Computed values

PBEsol run on ordered ZrSi0.5Ge0.5O4 (#47), -0.5% equibiaxial strain in (010) finished: average volume per atom = 10.8 Å^3/atom
PBE run on ordered Cd0.5Zn0.5Te (#156) finished: average volume per atom = 32.9 Å^3/atom
PET-OMat-S (machine-learned potential) run on wurtzite InAs finished: average volume per atom = 29.7 Å^3/atom [experimental value: InAs (F-43m): volume 27.79 Å³/atom (diffraction)]
PBEsol run on Cu2AsCl (#156), +2% equibiaxial strain in (0001) finished: average volume per atom = 17.0 Å^3/atom
r²SCAN run on TiNbRu2 (#225) finished: average volume per atom = 15.1 Å^3/atom
PBEsol run on ellisite (Tl3AsS3) finished: average volume per atom = 25.6 Å^3/atom [experimental value: volume 26.41 Å³/atom (diffraction)]
PBEsol run on ordered Nb0.8Ta0.2N (#187), under uniaxial strain of -2% in the [0001] direction finished: average volume per atom = 10.5 Å^3/atom
PBEsol run on Al4HfZrC5 (R3m), -3% biaxial strain in the (0001) plane finished: average volume per atom = 11.3 Å^3/atom
PET-MAD-S 1.6 (machine-learned potential) run on rhombohedral CdSnO3 finished: average volume per atom = 13.0 Å^3/atom
PBEsol run on Ga5AlP6 (#6), +3% equibiaxial strain in (001) finished: average volume per atom = 21.1 Å^3/atom
PET-OMAD-S (machine-learned potential) run on hcp Ta finished: average volume per atom = 18.1 Å^3/atom [experimental value: Ta (P-421m): volume 18.34 Å³/atom (diffraction)]
MS2 run on HfN (#186) finished: average volume per atom = 14.4 Å^3/atom [experimental value: HfN (Fm-3m): volume 11.53 Å³/atom (diffraction)]
PBEsol run on Rb2AuGaCl6 (#225) finished: average volume per atom = 25.4 Å^3/atom
PET-MAD-S 1.6 (machine-learned potential) run on Cu3TaAs2I2 (#35), +1.5% equibiaxial strain in (010) finished: average volume per atom = 25.8 Å^3/atom
PBE run on Sr2TaSnO6 (P4/mmm) finished: average volume per atom = 14.3 Å^3/atom
PBEsol run on tausonite (SrTiO3), +0.8% equibiaxial strain in (110) finished: average volume per atom = 12.0 Å^3/atom [experimental value: unstrained SrTiO3 (Pm-3m): volume 11.91 Å³/atom (diffraction)]
r²SCAN run on Nb2O5 (#25) finished: average volume per atom = 12.4 Å^3/atom [experimental value: Nb2O5 (C2/c): volume 11.91 Å³/atom (diffraction)]
MACE-MPA-0 (machine-learned potential) run on In2AlAs3 (#9) finished: average volume per atom = 27.4 Å^3/atom
PBE+U run on K3Fe2CoF9 (#123) finished: average volume per atom = 14.5 Å^3/atom
PBEsol run on PbZnS2 (#166), pressure: 2 GPa finished: average volume per atom = 20.3 Å^3/atom
MACE-MPA-0 (machine-learned potential) run on CoPtPd2Si4 (#6), under uniaxial strain of +1.5% in the [001] direction finished: average volume per atom = 14.2 Å^3/atom
PET-MAD-S 1.6 (machine-learned potential) run on ordered Hf0.75Ti0.25O2 (#121) finished: average volume per atom = 10.9 Å^3/atom
PBE+U run on KFeP3O9 (#146) finished: average volume per atom = 16.1 Å^3/atom
MACE-MPA-0 (machine-learned potential) run on Ni2AsBr (#115), under uniaxial strain of +2.4% in the [100] direction finished: average volume per atom = 19.3 Å^3/atom